Computed values

Compound	Space group	System	observed	Functional	Remark	Result
Zn$_2$GaAl$_2$	I4/mmm, tetragonal	-	-	r2SCAN	-	calculated density 4.806 g cm⁻³; nearest-neighbor distance averaged over all atoms 2.585 angstrom; lattice parameter a 3.903 angstrom; cell length c 11.54 angstrom; mean distance d$_{avg}$ of the 8 nearest atoms from the Ga site 3.004 angstrom
PbGe$_3$Te$_8$	P422, tetragonal	-	-	HSE06	-	average volume per atom 29.2 Å^3/atom
FeNi$_2$Te$_4$	C2/m, monoclinic	+1% biaxial strain in the (001) plane	-	PBEsol	-	lowest zone-center optical phonon frequency (negative if imaginary) 55.73 cm^-1
GeSi$_2$	I$\bar{4}$m2, tetragonal	+1.2% uniaxial strain along [001]	-	Tersoff (force field)	-	total energy per atom referenced to zero strain 0.957 meV per atom; uniaxial stress σ (positive in tension) 1.231 GPa
YPdZnGe$_2$	I$\bar{4}$m2, tetragonal	on the lattice of YPdZnSi2	-	r2SCAN	-	nearest-neighbor distance averaged over all atoms 2.540 angstrom; mean distance d$_{avg}$ of the 5 nearest atoms from the Ge site 2.439 angstrom
Zr$_2$PbGeS$_6$Se$_2$	Cm, monoclinic	-	-	r2SCAN+D3(BJ)	-	shortest Ge nearest-neighbour distance 2.374 angstrom; d$_{max}$ from Ge to its first coordination shell 2.485 angstrom
ordered Sn$_{0.2}$Si$_{0.4}$Ge$_{0.4}$	Cm, monoclinic	-	-	r2SCAN	-	formation energy 0.07 eV atom⁻¹
CoCuAl$_2$	Fm$\bar{3}$m, cubic	-	-	PBEsol	-	electrical resistivity at 300 K 9.8 μΩ·cm
1T-titanium disulfide	P$\bar{3}$m1, trigonal	-	band gap 0.3 eV (give or take 0.1, an indirect gap, at an unstated temperature, by angle-resolved photoemission, on a nearly stoichiometric sample)	HISS	-	computed electronic band gap 0.96 eV
Ti$_2$SnS$_2$Se$_4$	P3m1, trigonal	-	-	r2SCAN+D3(BJ)-ATM	-	DOS near E$_F$ (about ±0.2 eV) 0.106 states/eV per atom
CaS2	C2/c	-	-	PBEsol	doubtful	low-frequency dielectric constant 12.4
NaAgHgSiTe4	I-4	-	-	LDA	doubtful: it includes the strain energy of another functional's geometry	formation energy -0.20 eV atom⁻¹
zinc indium selenide	R3m, rhombohedral	-	-	SevenNet-l3i5+D3(BJ) (machine-learned potential)	-	lowest zone-center optical phonon frequency (negative if imaginary) 18.64 cm^-1
InAl3P3Sb	Pmm2	-1.5% biaxial strain in the (001) plane	-	r2SCAN	without LO-TO splitting	highest phonon wavenumber at q = 0 (without LO–TO splitting) 440 cm^-1
ordered K$_{0.5}$Na$_{0.5}$TaO$_3$	Fm$\bar{3}$m, cubic	-	-	r2SCAN	-	m$_e$* 0.42 m0
Ir2Cd3	P-3m1	-	-	HSE06	-	formation energy 0.21 eV atom⁻¹
CrGa$_2$O$_4$	P$\bar{3}$m1, trigonal	-	-	rVV10	-	net spin moment 0.49 Bohr magnetons per atom
Ti$_3$C$_2$	P$\bar{3}$m1, trigonal	-	-	r2SCAN	-	formation energy -0.90 eV atom⁻¹
ordered Sc$_{0.25}$In$_{0.25}$Al$_{0.5}$N	Cm, monoclinic	-	-	HSE12s	-	Debye temperature from elastic constants 800.7 K
AgCu$_2$SbTe$_4$	I$\bar{4}$2m, tetragonal	at 4 GPa	-	r2SCAN+SOC	-	average volume per atom 27.6 Å^3/atom
Ag$_7$Sn	Fm$\bar{3}$m, cubic	+0.5% biaxial strain in the (111) plane	-	r2SCAN	-	lattice parameter a 8.335 angstrom; calculated density 10.03 g cm⁻³; nearest-neighbor distance averaged over all atoms 2.938 angstrom; shortest Ag nearest-neighbour distance 2.938 angstrom; d$_{max}$ from Ag to its first coordination shell 2.955 angstrom; ε$_⊥$ (normal to the (111) plane) -0.376 %
Ti$_6$Al$_2$As	P$\bar{6}$2m, hexagonal	on the lattice of Ti6Ga2As	-	PBEsol	-	DOS near E$_F$ (about ±0.2 eV) 0.869 states/eV per atom
Pt$_3$Pd$_5$	R$\bar{3}$m, rhombohedral	-	-	HISS	-	computed electronic band gap 0.00 eV
ordered Hf$_{0.5}$Ti$_{0.5}$Ru	Fm$\bar{3}$m, cubic	+1.2% biaxial strain in the (001) plane	-	SevenNet-0 (machine-learned potential)	-	total energy per atom referenced to zero strain 2.665 meV per atom; mean in-plane normal stress in the tension-positive convention 2.241 GPa